Computed values

Crystal & Space group & System & Functional & Result & measured \\
\hline
Rh$_{2}$NiTi$_{3}$ & P4/mmm, No. 123 & - & LDA & density of states within about 0.2 eV of the Fermi level 1.298 states/eV per atom & - \\
Au$_{4}$Pt$_{2}$Ba & I4/mmm, No. 139 & - & r²SCAN & density of states within about 0.2 eV of the Fermi level 0.406 states/eV per atom & - \\
L12 Pd$_{3}$Fe & - & (110) biaxial strain, ε = +4.5% & r²SCAN & density of states within about 0.2 eV of the Fermi level 0.608 states/eV per atom; mean Fermi velocity 3.868 10⁵ m/s; spin polarisation near the Fermi level -45.63 %; largest spin moment on one atom 3.626 μB; energy relative to the unstrained cell 53.82 meV/atom; mean in-plane stress, positive in tension 12.48 GPa & unstrained Pd3Fe (Pm-3m): ordered moment 3 μB (for Fe, neutron diffraction) \\
RhLaP & I4$_{1}$md, No. 109 & - & optB88-vdW & density of states within about 0.2 eV of the Fermi level 0.550 states/eV per atom & - \\
BaHg & Pm-3m & - & LDA & density of states within about 0.2 eV of the Fermi level 0.656 states/eV per atom; mean Fermi velocity 7.114 10⁵ m/s & - \\
CuHf$_{3}$Mg$_{2}$ & P4/mmm, No. 123 & - & r2SCAN+SOC & density of states within about 0.2 eV of the Fermi level 1.006 states/eV per atom & - \\
GaRuMg & Pmmm, No. 47 & (100) biaxial strain, ε$_{∥}$ = +2.4%, ε$_{⊥}$ = 0 & SG4 & density of states within about 0.2 eV of the Fermi level 0.687 states/eV per atom; mean Fermi velocity 4.115 10⁵ m/s; energy relative to the unstrained cell 12.88 meV/atom; mean in-plane stress, positive in tension 4.629 GPa & - \\
HfPt2 & I4/mmm & - & PBEsol & density of states within about 0.2 eV of the Fermi level 0.580 states/eV per atom; mean Fermi velocity 4.131 10⁵ m/s; shear modulus (Hill average) 45.52 GPa; Young's modulus (Hill average) 127.6 GPa; elastic constant C11 240.3 GPa; elastic constant C12 231.5 GPa & - \\